Q: What does DFT-r2SCAN give for ordered Hf0.25Zr0.25Ti0.5O2 (Cm)?
A: The a is 12.68 Å, the lattice parameter b is 3.862 Å, the cell parameter along the c axis is 6.795 Å and the angle β between the conventional lattice vectors a and c is 106.7 deg.

Q: What does rSCAN give for the (100) t-zirconia surface (9.0 Å film)?
A: The ionization potential is 5.4 eV.

Task: estimate the HSE06@PBE result for the (0001) surface of alpha-quartz SiO2 (P3121) (7.3 Å film).
Answer: electron affinity χ 4.3 eV
Experimentally, SiO2 (amorphous) has an electron affinity of 0.9 eV (298 K).

Task: estimate the DFT-PBEsol result for a neutral Zn vacancy (site 2 of 3) in MgZn3O4 (Pm) (32-atom cell, from the pure elements).
Answer: E_form 5.9 eV

Task: estimate the DFT-PBEsol result for the (111) antifluorite lithium oxide surface (5.3 Å film).
Answer: theoretical VBM–CBM gap 2.9 eV
Experiment gives bulk Li2O (Fm-3m) a band gap of 8.0 eV.

Q: What does DFT-HSE06 give for an atomically thin sheet of tungsten disulfide (P63/mmc) (2 layers)?
A: The theoretical VBM–CBM gap is 2.0 eV.
In the lab, WS2 (P63/mmc) shows an optical gap of 2.01 eV (nanostructure, 1 layer, photoluminescence).

Task: estimate the DFT-PBEsol result for Ti2Pd3 (Cmcm).
Answer: mean density of states in a window of roughly ±0.2 eV centred on E_F 0.800 states/eV per atom

Task: estimate the DFT-r2SCAN result for Hg2ZnTeS2 (Imm2).
Answer: V/N 27 Å3/atom

Task: estimate the DFT-PBEsol result for a (110) thin film of NiPt (about 8 Å thick ({100} on the underlying cubic axes)).
Answer: work function 5.4 eV

Task: estimate the DFT-r2SCAN result for a neutral arsenic-site vacancy (next to 1 Al and 3 Ga) in Ga2AlAs3 (Cm) (30-atom cell).
Answer: total spin magnetic moment of the cell 0.999 Bohr magnetons and highest spin magnetic moment among all atomic sites 0.200 Bohr magnetons

Q: What does SevenNet-l3i5 (machine-learned potential) give for neutral copper on the aluminum site in AlCu (C2/m) (36-atom cell, Al-rich)?
A: The E_form is -0.2 eV.

Task: estimate the DFT-PBEsol result for the (100) Mg5Zn2O7 surface (C2/m) (9.4 Å film).
Answer: nearest-neighbor distance averaged over all atoms 2.039 Å, distance between the top and bottom atomic planes of the slab 8.735 Å and minimum distance between any two atoms 1.974 Å

Task: estimate the DFT-PBE result for Sn3Si (P-4m2).
Answer: V/N 32 Å3/atom

Q: What does DFT (LDA) give for copper(I) iodide (P3m1)?
A: The hole effective mass (harmonic mean over directions) is 0.634 mₑ.
Experiment gives CuI (γ, F-43m) a hole mass of 1.4 m_e.

Task: estimate the DFT-PBE result for a (001) thin film of dicalcium cuprate (about 12 Å thick, with Sr for the outermost Ca) (remark: doubtful).
Answer: mean density of states in a window of roughly ±0.2 eV centred on E_F 0.128 states/eV per atom

Q: What does LAK give for a sheet of SnBiSbTe4 (R-3m) (1 layer) (remark: doubtful)?
A: The ionization potential is 4.8 eV.

Task: estimate the PET-OMat-S (machine-learned potential) result for the (10-10) 4H-zinc selenide surface (P63mc) (3.5 Å film).
Answer: E_surf 0.2 J m⁻²
In the lab, ZnSe (F-43m) shows a surface energy of 0.6 J/m² ((110) face, fracture energy, fracture experiments).

Q: What does DFT (LDA) give for ordered Ba0.5Ca0.5Hf0.5Zr0.5O3 (I-4)?
A: The electron effective mass is 0.86 mₑ.

Q: What does optB86b-vdW give for a (111) thin film of Au3Cu (about 9 Å thick, with Ni for the outermost Au)?
A: The total magnetic moment per atom is 0.2 μ_B/atom.

Q: What does DFT-r2SCAN give for a (100) film of PdNi5 (about 8 Å thick ({110} on the underlying cubic axes), with Co for the outermost Ni)?
A: The total magnetic moment per atom is 1.1 μ_B/atom.

Q: What does DFT (LDA) give for the (110) surface of HfTaC2 (P4/mmm) (6.8 Å film)?
A: The mean density of states in a window of roughly ±0.2 eV centred on E_F is 0.275 states/eV per atom.

Task: estimate the rev-vdW-DF2 result for Nb3CN2 (P-6m2).
Answer: mean density of states in a window of roughly ±0.4 eV centred on E_F 0.385 states/eV per atom

Q: What does DFT-r2SCAN give for LiMgCo12P8 (P-6m2)?
A: The mean density of states in a window of roughly ±0.4 eV centred on E_F is 0.531 states/eV per atom and the mixing energy relative to MgCo6P4 and LiCo6P4 in the P-6m2 structure is -1.753 meV/atom.

Q: What does DFT-PBEsol give for the (001) surface of MnFe2Ni3 (P2/m) (6.1 Å film)?
A: The E_surf is 2.5 J m⁻².

Q: What does optB88-vdW give for the (100) surface of AgIn (C2/m) (14.3 Å film) (remark: doubtful: the cells may differ in a second way, such as a distortion that only some of them made, so their differences needn't come from the stated change)?
A: The work function is 4.3 eV.

Task: estimate the SevenNet-l3i5 (machine-learned potential) result for ordered Mg0.625Zn0.375 (Amm2).
Answer: ΔH_f 0.0 eV per atom

Q: What does DFT-PBEsol give for an atomically thin sheet of Mo3TeSe5 (remark: doubtful)?
A: The electron affinity χ is 3.7 eV.

Q: What does optB88-vdW give for ordered Hf0.5Ti0.5S0.5Se1.5 (P3m1)?
A: The mean density of states in a window of roughly ±0.4 eV centred on E_F is 0.201 states/eV per atom.

Task: estimate the DFT-PBEsol result for germanium replacing phosphorus (next to 1 Al and 3 Ga) in ordered Ga0.5Al0.5P (R3m) (1 in 14).
Answer: a 3.861 Å, cell parameter along the c axis 19.06 Å, average distance from the impurity site to the 4 nearest atoms 2.420 Å and per-atom volume change ΔV/V_0 1.028 %

Task: estimate the rev-vdW-DF2 result for a (010) thin film of ordered Ta0.25Nb0.75Ru (about 12 Å thick (on the ordered crystal's own axes), with Ti for the outermost Nb).
Answer: work function 3.9 eV

Task: estimate the DFT-r2SCAN result for the (010) TiTaSi2 surface (P-6m2) (4.4 Å film).
Answer: mean density of states in a window of roughly ±0.2 eV centred on E_F 0.835 states/eV per atom

Q: What does LAK give for Hf2SnPbSi4O16 (Imm2) (remark: doubtful: it includes the strain energy of another functional's geometry)?
A: The mixing energy relative to HfSnSi2O8 and HfPbSi2O8 in the Cmm2 structure is 2.670 meV/atom.